Calculated properties

Formula & Symmetry & System & Method & Remark & Result & measured \\
\hline
zinc blende InAs & #216 & ε_biax = +2% in the (001) plane, all other strains zero & GFN1-xTB (tight binding) & without LO-TO splitting & highest zone-center phonon frequency 212 cm-1 & unstrained InAs (zinc blende, F-43m): highest zone-centre phonon 217.3 cm⁻¹ (300 K, Raman) \\
ordered Ge0.75Sn0.25 & #156 & - & PBE+D3(BJ) & - & volume 26.3 Å³/atom & - \\